formula  symmetry  case  functional  remark  result  experiment
ruthenium tetraoxide (RuO<sub>4</sub>)  C2/c  ε_[001] = +0.8%, uniaxial  rev-vdW-DF2  -  effective mass of electrons 2.49 mₑ  -
BaSrZr2O6  P4/mmm  -  HSE06@PBE  -  calculated band-gap energy 5.1 eV  -
C15 YIr2  Fd-3m  -1.5% biaxial strain in the (001) plane, other dimensions held  vdW-DF  -  electronic DOS in a window of about ±0.2 eV centered on the Fermi energy 0.540 states/eV per atom  -
ordered RuGe<sub>0.5</sub>Si<sub>0.5</sub>  P4/mmm  -1% biaxial strain parallel to (110)  PBEsol  -  calculated band-gap energy 0.0 eV  unstrained RuGe0.5Si0.5 (alloy, P213): band gap 0.2 eV (electrical transport)
cubic gallium monophosphide  -  -3% biaxial strain in (001), no Poisson relaxation  revPBE  -  calculated direct gap E<sub>g</sub>,dir 2.128 eV  unstrained GaP (zincblende, F-43m): smallest direct gap 2.8 eV (Γ15v to Γ1c)
AlB<sub>3</sub>N<sub>3</sub>As  Pmm2  -  PBE+D3(BJ)  doubtful  electronic DOS in a window of about ±0.2 eV centered on the Fermi energy 0.106 states/eV per atom  -
InGaO3  R32  -  LDA  doubtful  directionally averaged hole effective mass (harmonic mean) 2.462 mₑ  -
ordered WS<sub>0.75</sub>Se<sub>1.25</sub>  P3m1  -  LDA  -  calculated direct gap E<sub>g</sub>,dir 1.269 eV  -